First-principles data

compound; space group; system; functional; volume [Å³ per atom]; observed
Sr2TiSnO6; Fm-3m; +0.5% biaxial strain in the (110) plane; rigid-ion Morse (force field); 12.8; -
TaVO5; Pm; at 3 GPa; PET-MAD-S 1.6 (machine-learned potential); 12.0; TaVO5 (Pnma) at ambient pressure: volume 16.19 Å³/atom (diffraction)
Hg6STe5; P-4m2; -; PET-MAD-S 1.6 (machine-learned potential); 33.8; -
ordered MgS0.5Se0.5; P3m1; -; BLYP; 26.1; -
Sc2GaAl3N6; P3m1; -; PET-OMAD-S+D3(BJ) (machine-learned potential); 9.2; -
zircon-type CaCrO4; -; -1.5% biaxial strain in the (001) plane; PET-OMat-S (machine-learned potential); 13.9; unstrained CaCrO4 (I41/amd): volume 13.89 Å³/atom (diffraction)
Hf3Zr2S5Te5; P3m1; +1% biaxial strain in the (0001) plane; r2SCAN+D3(BJ); 26.8; -
GaSbSeTe2; Imm2; -; PBEsol; 26.5; -
SnSeTe; R3m; -; r2SCAN+rVV10; 27.6; -
Sr2ZrHfO6; P4mm; -; PBEsol; 14.0; -
ZnSnO3; C2/m; at 3 GPa; rigid-ion Morse (force field); 11.9; -
K4PbI6; Pbam; +1% uniaxial strain along [001]; SevenNet-l3i5 (machine-learned potential); 44.8; -